First-principles data

* alpha-La2W2O9: LDA (remark: doubtful: it includes the strain energy of another functional's geometry) formation energy -3.15 eV per atom; vs observed: formation enthalpy = -2.955 eV/atom
* Cd6S2Se3Te in P3m1, neutral missing cadmium atom (VCd) (site 6 of 6), 48 atoms per supercell: r2SCAN+D3(BJ) (remark: doubtful) calculated maximum gap around the Fermi energy 0.883 eV
* YRhIn in P-62m: PBEsol average volume per atom 20.6 Å^3/atom
* calcium zinc silicide (Ca3Zn2Si4) in C2/m: r2SCAN shortest interatomic distance d_min 2.353 angstrom
* Ni2AuSn2Sb2 in R-3m, (10-11) surface, 11.0 Å film: OFR2 calculated VBM–CBM gap 0.00 eV
* Mg2SnGeN4 in Pc, neutral Sn vacancy, 32-atom cell: PBEsol calculated maximum gap around the Fermi energy 1.016 eV, calculated gap between the highest occupied and lowest unoccupied levels 0.139 eV
* intermetallic Cu4Al, film with its surfaces parallel to the (110) planes, roughly 12 Å in thickness, a {210} face of the cubic parent, outermost copper substituted with iridium: PBEsol work function 4.83 eV
* Ta5Ru6Pt in Immm, (001) surface, 12.7 Å film: SevenNet-l3i5 (machine-learned potential) surface energy per unit area 2.29 J m-2
* intermetallic MgSc2Hf(10-10) surface in R-3m, 4.6 Å thin film: r2SCAN+SOC work function 3.54 eV
* barium lanthanum tin oxide (Ba3LaSn2O9) in P-3m1, aluminum on the tin site (AlSn), 1 in every 4 substituted: PBEsol energy of substitution -1.23 eV
* ordered Ag2Te0.5Se1.5S in Cm: BEEF-vdW (remark: doubtful: it includes the strain energy of another functional's geometry) alloy formation enthalpy from the I4/m parent compounds Ag4TeSe5 and Ag4TeS5 2.376 meV per atom
* ZrInSn2 in P4/mmm: PBEsol bulk modulus B 80 GPa
* Li4Ge2S3O3 in P1: HSE06 formation energy -1.34 eV per atom
* BiSb3Te6 in Pm, 2D slab, 2-layer: GLLB-SC calculated E_g (direct) 0.915 eV; vs observed: bulk BiSb3Te6 (alloy, R-3m): band gap = 0.17 eV (FTIR absorption edge)
* ordered CaCuAs0.5Sb0.5 in P-6m2, neutral missing arsenic atom (VAs), supercell size: 24 atoms, reference: pure elements: PBEsol E_form 3.58 eV
* La4BiSb2Te in P-1: r2SCAN ρ 6.665 g cm⁻³, nearest-neighbor distance averaged over all atoms 3.265 angstrom, unit cell dimension a 9.281 angstrom, b 9.282 angstrom, cell parameter along the c axis 9.283 angstrom, average distance between Sb and its 6 nearest neighbours 3.268 angstrom
* silver silicide (Ag4Si) in P-421c: r2SCAN (remark: doubtful: it includes the strain energy of another functional's geometry) formation energy 0.11 eV per atom
* gallium aluminum phosphide (GaAl2P3) in P3m1, germanium on the gallium site (GeGa) (site 2 of 2), 1 in every 8 substituted: r2SCAN (remark: doubtful: the moment doesn't fit the electron count, so bands are partly filled on this k-mesh) net magnetic moment of the simulation cell (spin only) 0.556 μB, largest local magnetic moment (spin contribution) 0.079 μB
* intermetallic TiCoPtAl in R3m: SOGGA11 calculated gap between the highest occupied and lowest unoccupied levels 0.000 eV
* intermetallic ZrMnZn4 in F-43m: PBEsol Voigt–Reuss–Hill shear modulus 75.84 GPa, VRH Young's modulus 189.1 GPa, single-crystal elastic constant C11 226.3 GPa, single-crystal elastic constant C12 73.27 GPa, single-crystal elastic constant C44 75.38 GPa, ν_H 0.246
* intermetallic Nb8Ir(100) surface in I4/mmm, 14.5 Å thin film: MS1 average DOS within approximately ±0.2 eV of the Fermi level 1.019 states/eV per atom
* MnGe4Se5, film with its surfaces parallel to the (100) planes, thickness: approx. 9 Å: HSE06 net magnetic moment μ 0.50 μB per atom
* Ta3ReSe8 in Imm2, neutral Re-on-Ta antisite (site 2 of 2), 24-atom cell: r2SCAN (remark: doubtful: the average over energy may be far from the value at the Fermi level itself, and can even change the other way) average DOS within approximately ±0.4 eV of the Fermi level 0.146 states/eV per atom
* manganese zinc oxide (Mn2ZnO6) in P-31m: PBEsol unit cell dimension a 4.784 angstrom, cell parameter along the c axis 4.310 angstrom, ρ 5.272 g cm⁻³, nearest-neighbor distance averaged over all atoms 1.862 angstrom, shortest interatomic distance d_min 1.836 angstrom
* VCu2 in P6/mmm, (10-10) surface, 14.3 Å film: optB86b-vdW (remark: doubtful: it includes the strain energy of another functional's geometry) surface energy per unit area 2.58 J m-2
* lead zirconium tin oxide (Pb2ZrSnO6) in R3: LDA formation energy -2.29 eV per atom
* intermetallic CrNi5 in P4/mmm: MEAM (force field) bulk modulus B 185 GPa
* cinnabar (HgS) in P3221, vanadium on the mercury site, 1 in every 12 substituted: HSE06 (remark: doubtful) calculated maximum gap around the Fermi energy 1.503 eV; vs observed: undoped HgS (hexagonal, P3121): band gap = 2.0 eV (300 K)
* α-HfSb2(010) surface, 11.2 Å thin film: r2SCAN average DOS within approximately ±0.2 eV of the Fermi level 0.630 states/eV per atom
* ZnCdW2Se8 in P2: MS-PBEl (remark: doubtful: it includes the strain energy of another functional's geometry) formation energy -0.06 eV per atom
* Sc6Al2CO in Fm-3m, zinc on the aluminum site (ZnAl), 1 in every 8 substituted: PBEsol energy of substitution 0.45 eV
* fergusonite LaNbO4 in C2/c, germanium on the niobium site (GeNb), 1 in every 4 substituted: LDA net magnetic moment of the simulation cell (spin only) 0.998 μB, largest local magnetic moment (spin contribution) 0.124 μB